Crystal, Space group, Case, Theory, Remark, Result, experiment
V2MoO8, -, 2D sheet, DFT (r2SCAN), -, cell parameter a 3.607 Å; b lattice parameter 18.54 Å; mean nearest-neighbor separation 1.709 Å; thickness excluding van der Waals radii 4.276 Å; minimum first-shell distance around O 1.561 Å; longest center-to-vertex distance in the O coordination polyhedron 1.977 Å, -
HfV2TiSi8, Cm, -0.5% biaxial strain in the (001) plane, DFT (r2SCAN), -, cell parameter a 13.50 Å; b lattice parameter 3.489 Å; cell length c 7.118 Å; D_calc 5.479 g/cm^3; mean nearest-neighbor separation 2.467 Å; minimum first-shell distance around Si 2.355 Å, -
La4Mn5As8, Amm2, -, DFT-PBE, -, mean atomic volume 20.8 Å³/atom, -
K4Ni2O5, P21/c, -, DFT (r2SCAN), -, magnetic moment 0.00 μB per atom, -
cubic perovskite strontium stannate, -, at 2.5 GPa, DFT-PBEsol, -, mean atomic volume 13.2 Å³/atom, SrSnO3 (Pnma) at ambient pressure: volume = 13.07 Å³/atom (diffraction)
Mo2RuCo, P4/mmm, at the lattice parameters of Ta2RuCo, MACE-MPA-0 (machine-learned potential), without LO-TO splitting, highest phonon wavenumber at q = 0 (without LO–TO splitting) 118 1/cm, -
Ti2MoCu3, P3m1, at 15 GPa, DFT-PBE, -, density of electronic states g(E) within roughly 0.2 eV on either side of the Fermi level 0.916 states/eV per atom, -
zirconium thallium carbide MAX phase, -, (11-20) in-plane biaxial strain of -3%, DFT-PBEsol, -, density of electronic states g(E) within roughly 0.2 eV on either side of the Fermi level 0.310 states/eV per atom; mean biaxial stress (tension positive) -9.351 GPa, -
Rb2Sn2O5, P4/mmm, -, optB88-vdW, -, formation energy per atom -1.63 eV atom⁻¹, -
PbTaO3Se, Amm2, at the lattice parameters of PbRuO3Se, DFT-PBE, -, density of electronic states g(E) within roughly 0.2 eV on either side of the Fermi level 0.626 states/eV per atom, -
Fe2Mn3, I4/mmm, -, PET-OMat-S (machine-learned potential), not the ground state, Voigt–Reuss–Hill shear modulus 70.93 GPa; VRH Young's modulus 188.4 GPa; elastic stiffness c11 231.2 GPa; elastic stiffness c12 159.8 GPa; elastic stiffness c13 160.8 GPa; elastic stiffness c33 219.3 GPa, -
MgCdHg2Se4, Pmm2, -, PET-MAD-S 1.6 (machine-learned potential), -, lowest optical phonon frequency at Γ (imaginary shown as negative) 21.26 1/cm, -